crystal; space group; case; theory; remark; result; expt.
cubic Ga4As3Bi; P-43m; Sn_As center, 1-in-12 replacement; r2SCAN meta-GGA; -; "unit-cell edge length a 5.866 Å; average distance from the dopant site to its 4 nearest neighbors 2.606 Å; atomic volume change ΔΩ/Ω_0 1.347 %"; -
cubic In4Ni4Ca3; I-43m; (001) slab, film 7.7 angstroms in thickness; r2SCAN meta-GGA; -; "average nearest-neighbour interatomic distance 2.663 Å; film thickness (nucleus to nucleus) 7.146 Å; minimum interatomic distance 2.414 Å"; -
tetragonal In4PAs2Sb; P-42m; V_P⁰ center, 32-atom supercell, elemental reference states; r2SCAN+SOC; doubtful: it includes the strain energy of another functional's geometry; defect formation enthalpy ΔH_f 2.44 eV; -
SrTiO3; R-3; (10-11) surface, 8.9 Å film; r2SCAN meta-GGA; -; conduction band minimum below the vacuum level 0.74 eV; SrTiO3 (Pm-3m): electron affinity = 3.9 eV
CuC2N3; Cmcm; Ir substituting for Cu, 16.7% Ir; HSE06+D3(BJ); doubtful; calculated largest energy gap near the Fermi level 1.031 eV; -
tetragonal Na2RbCsSe2; P4mm; Pb_Na center, 1-in-8 replacement; r2SCAN+rVV10; -; "net spin magnetisation per cell 1 μB; maximum spin magnetic moment on a single atom 0.269 μB"; -
orthorhombic CuGeO3; Pmma; sheet, 1 layer; PBEsol+DMFT; not the ground state; calculated E_gap 3.46 eV; bulk CuGeO3 (orthorhombic chain germanate, Pmma): band gap = 3.5 eV (optical absorption)
tetragonal TaZrScO6; P42nm; (100) slab, film 9.6 angstroms in thickness; DFT-LDA; -; conduction band minimum below the vacuum level 4.45 eV; -
rhombohedral Ni4FeHf; R3m; -; GGA-PBEsol; -; "DOS near E_F (about ±0.4 eV) 0.966 states/eV per atom; spin polarization P close to the Fermi level -49.20 %; isotropic shear modulus μ (Hill approximation) 90.38 GPa; Young's modulus (Voigt–Reuss–Hill average) 236.2 GPa; highest zone-center phonon frequency of the computed cell 408.4 cm-1; maximum spin magnetic moment on a single atom 2.399 μB"; -
tetragonal RhMoZr6; I4/mmm; -; r2SCAN meta-GGA; -; "unit-cell edge length a 4.688 Å; length of lattice vector c 14.94 Å; crystal density 7.549 g cm⁻³; average nearest-neighbour interatomic distance 2.910 Å; minimum interatomic distance 2.849 Å"; -
cubic ZnCoMn2; F-43m; (110) slab, film 4.0 angstroms in thickness; PBEsol+SOC; -; "maximum spin magnetic moment on a single atom 3.750 μB; maximum absolute local orbital moment 0.060 μB"; -
orthorhombic WLa2N4; Fddd; -; MACE-MPA-0+D3(BJ) (machine-learned potential); -; ΔH_f -1.32 eV per atom; -
monoclinic K5H3F2; C2/m; -; PBEsol+D3; -; mean atomic volume 20.0 Å³/atom; -
Mg5Pd; P4/mmm; neutral Pd vacancy, 24-atom cell, Pd-rich; rMS-RPBEl; doubtful: it includes the strain energy of another functional's geometry; defect formation enthalpy ΔH_f 1.72 eV; -
monoclinic TaOBr2I; C2/m; -; r2SCAN+D3(BJ); -; average nearest-neighbor distance around Ta (CN = 2) 1.926 Å; -
tetragonal TiCu2AgS4; I-42m; -; HISS; -; DOS near E_F (about ±0.4 eV) 0.552 states/eV per atom; -
Ba7LaBi2Se4; Pm; close pair; HSE06 hybrid DFT; doubtful: it includes the strain energy of another functional's geometry; defect–defect interaction energy (negative if attractive) -0.189 eV; -
hexagonal RhHfGe; P-62m; -; GGA-PBEsol; -; ΔH_f -0.92 eV per atom; -
orthorhombic AlGaInSb3; Amm2; Ge_Al center, 1-in-4 replacement; AM05; -; DOS near E_F (about ±0.4 eV) 0.384 states/eV per atom; -
cubic MgRbBO3; P213; V_O⁰ center, periodic cell with 24 atoms; r2SCAN meta-GGA; -; "onset energy of strong light absorption (abs. coeff. 10/μm) 3.393 eV; reflectivity at 589 nm 6.697 %; real refractive index (589 nm) 1.698; extinction coefficient κ (λ = 589 nm) 0.000; real refractive index (193 nm) 1.772; extinction coefficient κ (λ = 193 nm) 0.217"; -
tetragonal Sr2Pd4GeBi3; P-4m2; V_Pd⁰ center (site 2 of 3), periodic cell with 30 atoms; r2SCAN meta-GGA; -; "average outward displacement of the defect's nearest neighbors -0.096 Å; maximum atomic displacement in the host lattice 0.102 Å"; -
Pt2Ni2GeTi; P4mm; -; GGA-PBEsol; -; mean atomic volume 13.8 Å³/atom; -
cubic Cu4MnZr; F-43m; -; GGA-PBEsol; -; magnetization M 0.59 μB/atom; -
tetragonal Au2MgCa; P4/mmm; -; optB88-vdW; -; DOS near E_F (about ±0.4 eV) 0.392 states/eV per atom; -
NiHfAs2; P4/nmm; (100) surface, 3.8 Å film; r2SCAN+rVV10; -; calculated E_gap 0.00 eV; -
LiFeC2O6; R-3; H substituting for O, 1 in 24; GGA-PBEsol; not the ground state; "net spin magnetisation per cell 19 μB; maximum spin magnetic moment on a single atom 3.895 μB"; -
cubic PdCu4O8; F-43m; -; HSE06 hybrid DFT; doubtful; mean atomic volume 11.2 Å³/atom; -
Sc5Cu5O13; P1; Y substituting for Sc (site 3 of 5), 10% Y; r2SCAN+D3(BJ)-ATM; -; "net spin magnetisation per cell 4 μB; maximum spin magnetic moment on a single atom 0.595 μB"; -
Hf2Zr2TiN5; I4mm; (110) surface, 4.5 Å film; PET-OMat-S (machine-learned potential); -; surface energy 1.18 J m⁻²; -
In7P3As3Sb; Imm2; neutral Sb-on-P antisite (site 2 of 3), 28-atom cell, from the pure elements; DFT-LDA; doubtful: it includes the strain energy of another functional's geometry; defect formation enthalpy ΔH_f 0.16 eV; -
tetragonal CuRh4Hf5; P4/mmm; (110) slab, film 4.6 angstroms in thickness; HISS; -; vacuum work function 3.97 eV; -
orthorhombic ZnRu6Ti5; Immm; Zn_Ti⁰ center (site 1 of 3), periodic cell with 24 atoms; HSE06 hybrid DFT; -; DOS near E_F (about ±0.4 eV) 0.397 states/eV per atom; -